{"formula": "orthorhombic Sn-Bi compound SnBi", "sg": "Cmce, #64", "case": "-2.25% [010] uniaxial strain", "xc": "revTPSS", "electronic DOS in a window of about ±0.2 eV centered on the Fermi energy [states/eV per atom]": 0.541}
{"formula": "cubic Li-Ru-In compound LiRuIn2", "sg": "Fm-3m, #225", "xc": "PBEsol", "electronic DOS in a window of about ±0.2 eV centered on the Fermi energy [states/eV per atom]": 0.508, "average vF [10⁵ m/s]": 6.327}
{"formula": "tetragonal Pd-Ni-Pb compound PdNiPb", "sg": "P4/nmm, #129", "case": "at the lattice parameters of PdNiGe", "xc": "PBE", "electronic DOS in a window of about ±0.2 eV centered on the Fermi energy [states/eV per atom]": 0.224}
{"formula": "tetragonal Fe-Co-Pt-Ni compound Fe2Co2PtNi3", "sg": "P4mm, #99", "case": "ε = -3% along [001], all other strain components zero", "xc": "PBE", "electronic DOS in a window of about ±0.2 eV centered on the Fermi energy [states/eV per atom]": 0.695, "spin polarisation of the electronic states near the Fermi level [%]": -48.86, "largest local spin magnetic moment μ_spin [μ_B]": 2.875, "E(ε) − E(0) [meV per atom]": 9.640, "uniaxial tensile stress (negative in compression) [GPa]": -8.900}
{"formula": "cubic lanthanum palladium boride (LaPd3B)", "sg": "Pm-3m, #221", "case": "external pressure of 4 GPa", "xc": "LAK", "electronic DOS in a window of about ±0.2 eV centered on the Fermi energy [states/eV per atom]": 0.816}
{"formula": "Mg6CuSb", "sg": "Amm2", "xc": "r2SCAN", "electronic DOS in a window of about ±0.2 eV centered on the Fermi energy [states/eV per atom]": 0.267}
{"formula": "monoclinic SnWS2Se2", "sg": "P2/m, #10", "case": "external pressure of 2 GPa", "xc": "r2SCAN+rVV10", "electronic DOS in a window of about ±0.2 eV centered on the Fermi energy [states/eV per atom]": 0.353}
{"formula": "A15 Nb3Bi", "xc": "PBE", "remark": "doubtful", "electronic DOS in a window of about ±0.2 eV centered on the Fermi energy [states/eV per atom]": 0.437}
{"formula": "tetragonal Ga2AlNSb2", "sg": "I-4m2, #119", "xc": "r2SCAN", "electronic DOS in a window of about ±0.2 eV centered on the Fermi energy [states/eV per atom]": 0.284}
{"formula": "tetragonal Ru-Ni-Al compound RuNiAl2", "sg": "P4/mmm, #123", "xc": "PBEsol", "electronic DOS in a window of about ±0.2 eV centered on the Fermi energy [states/eV per atom]": 0.356, "average vF [10⁵ m/s]": 5.268, "Drude plasma energy ħω_p averaged over directions [eV]": 5.024, "free-carrier plasma energy in the ab plane [eV]": 5.248, "intraband plasma energy for polarisation parallel to the c axis [eV]": 4.543, "ρ × λ (directional average) [10⁻¹⁶ Ω m²]": 12.07}
{"formula": "orthorhombic iron cobalt nickel boride (FeCo2NiB2)", "sg": "Fmm2, #42", "case": "(100) in-plane biaxial strain of -3%, no out-of-plane cell relaxation", "xc": "PBE", "electronic DOS in a window of about ±0.2 eV centered on the Fermi energy [states/eV per atom]": 0.923, "spin polarisation of the electronic states near the Fermi level [%]": -45.99, "largest local spin magnetic moment μ_spin [μ_B]": 1.647}
{"formula": "cubic Ru-Ni compound RuNi", "sg": "Pm-3m, #221", "xc": "LDA", "electronic DOS in a window of about ±0.2 eV centered on the Fermi energy [states/eV per atom]": 1.225, "average vF [10⁵ m/s]": 3.926}
{"formula": "PdPtGeSi", "sg": "Pm", "xc": "PBE", "electronic DOS in a window of about ±0.2 eV centered on the Fermi energy [states/eV per atom]": 0.263}
{"formula": "hexagonal Ba2Hf2Se3Te3", "sg": "P-6m2, #187", "case": "external pressure of 2 GPa", "xc": "LDA", "electronic DOS in a window of about ±0.2 eV centered on the Fermi energy [states/eV per atom]": 0.319}
{"formula": "gamma′-Ni3Al", "case": "external pressure of 16 GPa", "lab value": "Ni3Al (cubic Cu3Au type (L1_2), Pm-3m) at ambient pressure: ordered moment = 0.075 μB (for Ni, magnetisation)", "xc": "r2SCAN", "electronic DOS in a window of about ±0.2 eV centered on the Fermi energy [states/eV per atom]": 0.549, "average vF [10⁵ m/s]": 3.340, "spin polarisation of the electronic states near the Fermi level [%]": -61.58, "largest local spin magnetic moment μ_spin [μ_B]": 0.313}
{"formula": "LiAlPI", "sg": "P63mc", "case": "+2% biaxial strain in the (0001) plane", "xc": "r2SCAN+rVV10", "remark": "doubtful", "electronic DOS in a window of about ±0.2 eV centered on the Fermi energy [states/eV per atom]": 0.081}
{"formula": "monoclinic titanium tantalum vanadium carbide (Ti2TaVC4)", "sg": "C2/m, #12", "case": "-3% equibiaxial strain in (001)", "xc": "PBE", "electronic DOS in a window of about ±0.2 eV centered on the Fermi energy [states/eV per atom]": 0.345}
{"formula": "tetragonal strontium iron oxide (Sr2Fe2O5)", "sg": "P4/mmm, #123", "case": "moments aligned ferromagnetically", "lab value": "Sr2Fe2O5 (Pnma): ordered moment = 4.5 μB (for Fe, 77 K)", "xc": "r2SCAN", "electronic DOS in a window of about ±0.2 eV centered on the Fermi energy [states/eV per atom]": 0.111, "spin polarisation of the electronic states near the Fermi level [%]": -24.78, "largest local spin magnetic moment μ_spin [μ_B]": 3.905}
{"formula": "IrCu", "sg": "P-6m2", "xc": "LDA", "electronic DOS in a window of about ±0.2 eV centered on the Fermi energy [states/eV per atom]": 1.222, "average vF [10⁵ m/s]": 2.992}
{"formula": "tetragonal lead germanide (PbGe)", "sg": "I-4m2, #119", "case": "at the lattice parameters of PbSn", "xc": "LDA", "electronic DOS in a window of about ±0.2 eV centered on the Fermi energy [states/eV per atom]": 0.695, "average vF [10⁵ m/s]": 9.803}
{"formula": "monoclinic manganese nickel zinc germanide (Mn2Ni4ZnGe)", "sg": "C2/m, #12", "case": "ε = +2.4% along [001], all other strain components zero", "xc": "LDA", "electronic DOS in a window of about ±0.2 eV centered on the Fermi energy [states/eV per atom]": 0.513, "spin polarisation of the electronic states near the Fermi level [%]": -5.18, "largest local spin magnetic moment μ_spin [μ_B]": 3.499}
{"formula": "hexagonal Nb2W3C2N3", "sg": "P-6m2, #187", "case": "+2% equibiaxial strain in (0001)", "xc": "r2SCAN", "electronic DOS in a window of about ±0.2 eV centered on the Fermi energy [states/eV per atom]": 0.241, "mean in-plane stress (negative in compression) [GPa]": 14.88}
{"formula": "rhombohedral niobium zirconium nitride (Nb4ZrN5)", "sg": "R-3m, #166", "xc": "r2SCAN", "electronic DOS in a window of about ±0.2 eV centered on the Fermi energy [states/eV per atom]": 0.416}
{"formula": "Heusler LaAg2In", "case": "(110) in-plane biaxial strain of +3%, no out-of-plane cell relaxation", "xc": "PBEsol", "electronic DOS in a window of about ±0.2 eV centered on the Fermi energy [states/eV per atom]": 0.429, "average vF [10⁵ m/s]": 5.865, "E(ε) − E(0) [meV per atom]": 18.77, "mean in-plane stress (negative in compression) [GPa]": 4.244}
{"formula": "hexagonal close-packed Sn", "xc": "PBEsol", "electronic DOS in a window of about ±0.2 eV centered on the Fermi energy [states/eV per atom]": 0.503}
{"formula": "cubic Ag-Fe-Ni-Al compound AgFeNiAl", "sg": "F-43m, #216", "case": "at the lattice parameters of RuFeNiAl", "xc": "PBE", "electronic DOS in a window of about ±0.2 eV centered on the Fermi energy [states/eV per atom]": 0.741, "average vF [10⁵ m/s]": 3.531, "spin polarisation of the electronic states near the Fermi level [%]": -54.17, "largest local spin magnetic moment μ_spin [μ_B]": 2.765}
{"formula": "orthorhombic Ge8SiC", "sg": "Imm2, #44", "xc": "GFN1-xTB (tight binding)", "electronic DOS in a window of about ±0.2 eV centered on the Fermi energy [states/eV per atom]": 0.057}
{"formula": "ZrSnS2Se2", "sg": "Cm", "case": "+1.2% biaxial strain in the (100) plane", "xc": "PBE", "remark": "doubtful", "electronic DOS in a window of about ±0.2 eV centered on the Fermi energy [states/eV per atom]": 0.159}
{"formula": "monoclinic lanthanum iridium gallium antimonide (La2Ir2Ga3Sb3)", "sg": "Cm, #8", "case": "+1% equibiaxial strain in (001)", "xc": "PBE", "electronic DOS in a window of about ±0.2 eV centered on the Fermi energy [states/eV per atom]": 0.352, "E(ε) − E(0) [meV per atom]": 1.608, "mean in-plane stress (negative in compression) [GPa]": 1.218}
{"formula": "tetragonal Ti-Al compound Ti3Al5", "sg": "P4/mmm, #123", "case": "at the lattice parameters of Mo3Al5", "xc": "PBE", "electronic DOS in a window of about ±0.2 eV centered on the Fermi energy [states/eV per atom]": 0.598}
{"formula": "rhombohedral lanthanum gold cadmium germanide (La2Au4CdGe)", "sg": "R-3m, #166", "case": "+1.6% equibiaxial strain in (10-10)", "xc": "PBE", "remark": "doubtful: the k-mesh, or the interpolation on it, may be too coarse", "electronic DOS in a window of about ±0.2 eV centered on the Fermi energy [states/eV per atom]": 0.459}
{"formula": "monoclinic Ta-Ru-Ir-Co compound Ta2Ru2IrCo3", "sg": "C2/m, #12", "xc": "LDA (VWN)", "electronic DOS in a window of about ±0.2 eV centered on the Fermi energy [states/eV per atom]": 0.983}